First-principles data

| crystal | space group | system | functional | remark | result | experimental value |
|---|---|---|---|---|---|---|
| LiNaCl2 | I-42d | - | SevenNet-l3i5+D3(BJ) (machine-learned potential) | - | incompressibility 22 GPa | - |
| HfNb2Ni6Ga3 | Immm | - | DFT (r2SCAN) | - | D(E) averaged from about 0.4 eV below to about 0.4 eV above EF 0.638 states/eV per atom; max. Γ phonon freq. (computed cell) 231.2 1/cm | - |
| K2ZrO3 (potassium metazirconate) | Cmmm | - | DFT-PBEsol | - | V/N 15.7 Å^3/atom | K2ZrO3 (Pnma): volume 18.20 Å³/atom (diffraction) |
| Tl3Ga3SeS2Te3 | P1 | pressure: 2 GPa | r²SCAN+D3(BJ) | without LO-TO splitting | maximum zone-center phonon frequency (no LO-TO splitting) 337 1/cm | - |
| In4AlP5 | R3m | - | DFT-PBEsol | doubtful | εs 13.3 | - |
| 1T-palladium ditelluride | - | - | hybrid DFT (HSE06) | - | computed VBM–CBM gap 0.00 eV | band gap 0 eV (C6, a metal, no gap) |
| vanadium cobalt silicide VCo3Si4 | R3 | - | DFT (r2SCAN) | - | frequency of the lowest Γ-point optical mode (negative values denote imaginary frequencies) 140.7 1/cm | - |
| calcium thorium sulfide Ca2ThS4 | Cmmm | - | r²SCAN+D3(BJ)-ATM | - | εs 10.9 | - |
| MgLa2SiO6 | I4/m | - | DFT (LDA) | doubtful: it includes the strain energy of another functional's geometry | ΔHf -3.62 eV/atom | - |
| MgLaRh4 | F-43m | - | DFT (r2SCAN) | - | D(E) averaged from about 0.2 eV below to about 0.2 eV above EF 0.864 states/eV per atom; isotropically averaged Drude plasma energy 4.172 eV; bulk resistivity × MFP, directional mean 12.13 10⁻¹⁶ Ω m² | - |
| Na2YAgIBr5 | P1 | - | DFT-PBEsol | - | V/N 32.0 Å^3/atom | - |
| 2H-carborundum | - | sheared by +1.5% between the [1-100] and [0001] axes | B3LYP | - | computed VBM–CBM gap 3.97 eV | unstrained SiC (2H, P63mc): band gap 3.2 eV |
| MgZn3STe3 | Pmm2 | - | DFT (r2SCAN) | - | effective mass of electrons 0.17 m₀ | - |
| ordered In0.5Al0.5Sb | P-4m2 | +2% (001) biaxial strain, out-of-plane dimension fixed | DFT (r2SCAN) | - | average nearest-neighbor distance 2.764 angstrom; smallest first-neighbour distance of aluminum 2.734 angstrom; maximum first-shell bond length around aluminum 2.734 angstrom | - |
| ScGe2TaO6 | Amm2 | - | DFT-PBEsol | - | effective mass of electrons 0.55 m₀ | - |
| MgTaPt2 | P4/mmm | - | hybrid DFT (HSE06) | - | frequency of the lowest Γ-point optical mode (negative values denote imaginary frequencies) 89.18 1/cm | - |